Calculated properties

Q: What does DFT-PBEsol give for orthorhombic tridymite (SiO2) (C2221)?
A: The calculated band gap is 5.61 eV.
As measured, SiO2 (quartz, P3121) has a band gap of 9.0 eV (approximate).

Task: estimate the GLLB-SC result for SnSiSe2F2 (Pmn21).
Answer: hole mass (harmonic mean over directions) 1.213 m_e

Q: What does DFT (r2SCAN) give for ordered Cs0.5Na1.5S (C2/m) (remark: doubtful)?
A: The hole mass (harmonic mean over directions) is 1.589 m_e.

Q: What does DFT-PBEsol give for half-Heusler NbCoSb (+2.4% biaxial strain in the (001) plane)?
A: The mean Fermi velocity is 1.990 10⁵ m/s, the energy relative to the unstrained cell is 17.96 meV/atom and the mean in-plane stress, positive in tension is 6.845 GPa.

Task: estimate the PET-OMAD-S (machine-learned potential) result for Pt4Zn3Ge3 (P2/m).
Answer: lowest optical phonon at the zone centre (negative if imaginary) 63.63 cm⁻¹

Q: What does PBE+SOC give for Sn5Te4 (I4/mmm)?
A: The density of states within about 0.2 eV of the Fermi level is 0.424 states/eV per atom.

Q: What does DFT-PBEsol give for RuCoPtNi (Pmmm)?
A: The lattice constant a is 3.540 Å, the lattice constant b is 3.696 Å, the lattice constant c is 3.785 Å, the density is 13.87 g/cm³ and the mean distance to the nearest neighbour is 2.559 Å.

Task: estimate the DFT-PBEsol result for Zr3N4 (Fd-3m) (remark: doubtful).
Answer: static dielectric constant 110.3
In the lab, Zr3N4 (amorphous) shows a static permittivity of 36 (film, grown by atomic layer deposition).

Task: estimate the MACE-MPA-0 (machine-learned potential) result for Hf2ZrTaO8 (Pmm2) (+1% biaxial strain in the (001) plane, other dimensions held).
Answer: energy relative to the unstrained cell 4.222 meV/atom and mean in-plane stress, positive in tension 5.882 GPa

Task: estimate the PET-MAD-S 1.6 (machine-learned potential) result for ZrSnS4 (P-4m2).
Answer: elastic constant C11 73.56 GPa, elastic constant C12 132.9 GPa, elastic constant C13 42.07 GPa, elastic constant C33 73.27 GPa and elastic constant C44 -28.05 GPa

Q: What does r2SCAN+D3(BJ) give for NbMo3Se8 (Pmm2) (-2.25% biaxial strain in the (001) plane)?
A: The energy relative to the unstrained cell is 9.053 meV/atom and the mean in-plane stress, positive in tension is -3.118 GPa.

Task: estimate the DFT-PBE result for ZrW2HfSi4 (Pmm2) (at 4 GPa).
Answer: volume 16.1 Å³/atom

Q: What does DFT-PBEsol give for Ge5HfN8 (Pm) (remark: doubtful)?
A: The formation energy is -0.32 eV/atom.

Q: What does PBE+D3(BJ) give for VMo2S3Se3 (P3m1) (on the lattice of NbMo2S3Se3)?
A: The density of states within about 0.2 eV of the Fermi level is 0.200 states/eV per atom, the spin polarisation near the Fermi level is -49.66 % and the largest spin moment on one atom is 0.700 μB.

Task: estimate the PET-MAD-S 1.6+D3(BJ) (machine-learned potential) result for TlGa3AlSb5 (R3m).
Answer: volume 30.1 Å³/atom

Q: What does DFT (r2SCAN) give for Si5CGe4 (R3m)?
A: The density of states within about 0.2 eV of the Fermi level is 0.044 states/eV per atom.

Task: estimate the PET-OMat-S (machine-learned potential) result for ordered Cs0.5Rb0.5Br4 (Pc).
Answer: bulk modulus 4 GPa

Task: estimate the DFT-PBE result for Cu3V2Sb4 (P6_3/mmc).
Answer: formation energy -0.07 eV/atom

Task: estimate the DFT-PBE result for Hf2SnSiO8 (I-4m2) (-1.2% uniaxial strain along [110]).
Answer: lattice constant a 6.756 Å, lattice constant c 6.432 Å, density 7.149 g/cm³, mean distance to the nearest neighbour 1.852 Å, shortest distance from Si to its first shell of neighbours 1.658 Å and longest distance from Si to its first shell of neighbours 1.658 Å

Task: estimate the DFT-PBEsol result for O3-NaCoO2 (R-3m).
Answer: density 5.100 g/cm³, mean distance to the nearest neighbour 2.022 Å, lattice constant a 2.890 Å, lattice constant c 15.38 Å and mean distance from the Co site to its 4 nearest neighbours 1.925 Å
Experimentally, it has a = 2.888, c = 15.599 Å (rhombohedral layered, 300 K, hexagonal setting, powder XRD).

Q: What does WC give for L10 AuCu (P4/mmm) (remark: doubtful)?
A: The mean Fermi velocity is 9.470 10⁵ m/s.

Task: estimate the TPSS result for Au2CuSn3 (P6_3/mmc).
Answer: density of states within about 0.4 eV of the Fermi level 0.343 states/eV per atom

Task: estimate the DFT (LDA) result for Zn2SeTe (P3m1) (at 8 GPa).
Answer: calculated band gap 0.68 eV
Measurements on ZnSe0.5Te0.5 (alloy, F-43m) at ambient pressure find a band gap of 2.12 eV.

Q: What does DFT-PBEsol give for CuCo2O4 (R3m) (+1% uniaxial strain along [0001])?
A: The magnetic moment is 0.15 μB/atom.